Computed values

DFT (PBEsol) predicts that Zr2CSi (space group R-3m, no. 166) has a density of states N(E) averaged over approximately EF ± 0.2 eV of 0.339 states/eV per atom and an average band velocity magnitude at EF of 5.771 10⁵ m/s. DFT (r2SCAN) gives TiNbAlC (space group P-6m2) (+3% uniaxial strain along [0001], other dimensions held) a density of states N(E) averaged over approximately EF ± 0.2 eV of 0.337 states/eV per atom. DFT (PBEsol) predicts that V2HfSi (space group Fm-3m, no. 225) (remark: doubtful) has a density of states N(E) averaged over approximately EF ± 0.2 eV of 0.965 states/eV per atom and an average band velocity magnitude at EF of 1.904 10⁵ m/s. r²SCAN+D3(BJ) predicts that GaAlNAs (space group Pmm2, no. 25) (constrained to the GaAlNP lattice) has a density of states N(E) averaged over approximately EF ± 0.2 eV of 0.099 states/eV per atom. DFT (PBE) predicts that ZrTa2 (space group Fd-3m, no. 227) has a density of states N(E) averaged over approximately EF ± 0.2 eV of 2.112 states/eV per atom. DFT (PBEsol) predicts that Sr2AlBiO6 (space group P4/mmm, no. 123) (remark: doubtful) has a density of states N(E) averaged over approximately EF ± 0.2 eV of 0.081 states/eV per atom. DFT (PBEsol) predicts that FeCoGe2 (space group P21, no. 4) (remark: doubtful) has a density of states N(E) averaged over approximately EF ± 0.2 eV of 0.449 states/eV per atom and a spin polarisation near the Fermi level of -54.04 %. DFT (PBE) predicts that ZrPtGe2 (space group Pmc21, no. 26) (constrained to the ZrNiGe2 lattice) has a density of states N(E) averaged over approximately EF ± 0.2 eV of 0.475 states/eV per atom. AM05 gives AuAg3 (space group Cmmm, no. 65) (+2.4% [010]/[100] shear strain) a density of states N(E) averaged over approximately EF ± 0.2 eV of 0.282 states/eV per atom, a strain-induced change in total energy of 1.238 meV per atom and a σ_shear of 1.034 GPa. PBE+D4 predicts that rock-salt CdTe (space group Fm-3m) has a density of states N(E) averaged over approximately EF ± 0.2 eV of 0.430 states/eV per atom and an average band velocity magnitude at EF of 5.565 10⁵ m/s. DFT-LDA gives a 2D form of germanium a density of states N(E) averaged over approximately EF ± 0.2 eV of 0.123 states/eV per atom. DFT (PBE) predicts that NbRuB (space group P-62m, no. 189) (constrained to the NbFeB lattice) (remark: doubtful) has a density of states N(E) averaged over approximately EF ± 0.2 eV of 0.586 states/eV per atom. r²SCAN+SOC predicts that Lu8Te (space group P-62m, no. 189) (-3% uniaxial deformation along [11-20]) has a density of states N(E) averaged over approximately EF ± 0.2 eV of 0.840 states/eV per atom. DFT (r2SCAN) gives TaW4Mo3 (space group Cmmm, no. 65) (+2% uniaxial deformation along [010]) a density of states N(E) averaged over approximately EF ± 0.2 eV of 0.424 states/eV per atom, a strain-induced change in total energy of 6.796 meV per atom and a uniaxial stress σ (positive in tension) of 6.761 GPa. DFT-LDA predicts that Fe4RhCo3 (space group P4/mmm) has a density of states N(E) averaged over approximately EF ± 0.2 eV of 1.001 states/eV per atom, a spin polarisation near the Fermi level of -62.69 % and a maximum spin magnetic moment on a single atom of 2.713 Bohr magnetons. DFT (PBEsol) predicts that LaBiFe2O6 (space group R3) (+0.8% biaxial strain in the (0001) plane) has a density of states N(E) averaged over approximately EF ± 0.2 eV of 0.436 states/eV per atom, a spin polarisation near the Fermi level of -99.82 % and a maximum spin magnetic moment on a single atom of 3.268 Bohr magnetons. DFT-LDA gives Au3Cu3Sn2 (space group P-6m2) (+2% biaxial strain in the (0001) plane) a density of states N(E) averaged over approximately EF ± 0.2 eV of 0.288 states/eV per atom. DFT (PBE) predicts that YRe2SiC (space group Cmcm, no. 63) (-1.5% uniaxial deformation along [100]) has a density of states N(E) averaged over approximately EF ± 0.2 eV of 0.454 states/eV per atom. DFT (PBE) gives LaCrGe3 (space group P63/mmc, no. 194) (+3% equibiaxial strain in (11-20), other strain components zero) a density of states N(E) averaged over approximately EF ± 0.2 eV of 0.495 states/eV per atom, a spin polarisation near the Fermi level of -7.07 %, a maximum spin magnetic moment on a single atom of 1.719 Bohr magnetons, a strain-induced change in total energy of 20.99 meV per atom and a direction-averaged in-plane stress σip (positive for tension) of 5.349 GPa. In the lab, unstrained LaCrGe3 (hexagonal BaNiO3-type, P63/mmc) shows an ordered moment of 1.25 μB (for Cr). SCAN gives B1 niobium(IV) carbide a density of states N(E) averaged over approximately EF ± 0.2 eV of 0.346 states/eV per atom and an average band velocity magnitude at EF of 8.626 10⁵ m/s. DFT (PBE) predicts that TaNbAsP (space group Imm2, no. 44) has a density of states N(E) averaged over approximately EF ± 0.2 eV of 0.176 states/eV per atom. DFT (PBE) predicts that rhodplumsite (Rh3Pb2S2) (constrained to the Rh3Pb2Se2 lattice) has a density of states N(E) averaged over approximately EF ± 0.2 eV of 0.476 states/eV per atom. WC gives CdZnO2 (space group P4/nmm, no. 129) (constrained to the GeZnO2 lattice) a density of states N(E) averaged over approximately EF ± 0.2 eV of 0.319 states/eV per atom. revPBE predicts that Na4Au3 (space group Cmmm) (+1% biaxial strain in the (001) plane, other dimensions held) has a density of states N(E) averaged over approximately EF ± 0.2 eV of 0.259 states/eV per atom.